{"compound": "K₂PdTe₂", "space_group": "Cmc2₁", "method": "revPBE0", "calculated band gap [eV]": 2.25}
{"compound": "Ti₃Cr₂C₂N₃", "space_group": "I4mm", "system": "at 8 GPa", "method": "DFT (PBEsol)", "change in volume [%]": -2.812}
{"compound": "NbAs2", "space_group": "C2/m", "system": "-2% biaxial strain in the (100) plane", "method": "SOGGA", "volume [Å³ per atom]": 17.0, "experiment": "unstrained NbAs2 (C2/m): volume 18.01 Å³/atom (295 K, diffraction)"}
{"compound": "TaIr₃O₈", "space_group": "R3̄", "method": "MACE-MPA-0 (machine-learned potential)", "elastic constant C44 [GPa]": 116.0, "Poisson's ratio (Hill average)": 0.355, "longitudinal speed of sound in a polycrystal [km/s]": 5.694, "transverse speed of sound in a polycrystal [km/s]": 2.697, "elastic Debye temperature [K]": 413.8}
{"compound": "Hg2Zn3S5", "space_group": "R3m", "system": "-1% uniaxial strain along [1-100]", "method": "DFT-LDA", "calculated band gap [eV]": 0.44}
{"compound": "TiNi6Ga", "space_group": "P4/mmm", "system": "+1.8% shear strain between [100] and [001]", "method": "HSE12s", "density of states within about 0.2 eV of the Fermi level [states/eV per atom]": 0.447, "energy relative to the unstrained cell [meV/atom]": 1.412, "shear stress [GPa]": 2.267}
{"compound": "Sr₂ScO₃F", "space_group": "P4/nmm", "method": "SevenNet-0+D3(BJ) (machine-learned potential)", "volume [Å³ per atom]": 15.2}
{"compound": "Na₂CaHfTe₄", "space_group": "P2/m", "method": "DD-PBE0", "calculated smallest direct gap [eV]": 0.955}
{"compound": "PbGe₃Si₁₄C₂", "space_group": "Pm", "system": "-1% biaxial strain in the (100) plane", "method": "PET-MAD-S 1.6 (machine-learned potential)", "energy relative to the unstrained cell [meV/atom]": 2.084, "mean in-plane stress, positive in tension [GPa]": -1.821}
{"compound": "V₃Cr₃Sb₂", "space_group": "R32", "system": "at 10 GPa", "method": "MS-PBEl", "calculated band gap [eV]": 0.00}
{"compound": "MnCo₂Ge", "space_group": "Fm3̄m", "system": "-2% biaxial strain in the (111) plane", "method": "TM", "calculated band gap [eV]": 0.00, "experiment": "unstrained MnCo2Ge (L21 Heusler, Fm-3m): band gap 0 eV (metallic, no gap)"}
{"compound": "Ga2AlAs2P", "space_group": "P3m1", "method": "WC", "mean electron mass [electron masses]": 0.11}